Calculated properties

| Crystal | Space group | System | Theory | Result | lab value |
|---|---|---|---|---|---|
| Ba₂O₇Se₂ | Pmc2₁, #26 | - | r2SCANh | calculated least direct gap 5.28 eV; density 4.84 g/cm³ | - |
| Cl₆LuY | R3, #146 | - | G0W0@r2SCAN, before the exciton | calculated band gap by G0W0, before the exciton 7.88 eV | - |
| CoNiTi₂ | Fm3̄m, #225 | no spin | r2SCAN | calculated band gap 0.0 eV | - |
| AsLaZr | I4/mmm, #139 | - | r2SCAN | bulk modulus 77 GPa | - |
| KYBe4N4 | I4/mcm | - | r2SCAN+rVV10 | volume 12 Å³ per atom | - |
| B₃Re₂ | P6₃/mmc, #194 | - | PBE | density 13.76 g/cm³; energy above competing phases 13 meV/atom; cohesive energy 7.27 eV/atom; states at Fermi level 0.32 per eV per atom | - |
| Cu₅I₁₃Ti₂ | P1, #1 | - | r2SCAN+rVV10 | calculated band gap 0.4 eV | - |
| BaGe₂Mg₂ | I4/mmm, #139 | - | PBE | volume 25 Å³ per atom | volume = 24.71 Å³/atom (diffraction) |
| NbCoSi | Pnma | - | PBEsol | formation energy -0.8 eV per atom | - |
| GeH₂MgO₄ | Pm, #6 | - | r2SCAN | formation energy -1.8 eV per atom | - |
| C₂N₂TaZr₃ | R3̄m, #166 | - | r2SCAN | bulk modulus 271 GPa | - |
| LuMgNaSe₃ | R3m, #160 | - | HSE06 | calculated band gap 3.0 eV | - |
| PdRe₃Si₄ | R3, #146 | - | r2SCAN | net magnetic moment 0.0 μB per atom | - |
| Ti3W3P2 | Fmm2 | - | PBE | formation energy -0.6 eV per atom | - |
| F₆NbRb₂ | P3̄m1, #164 | - | r2SCAN | calculated least direct gap 0.92 eV | - |
| F₃KPd | Pnma, #62 | - | r2SCAN | formation energy -2.1 eV per atom | - |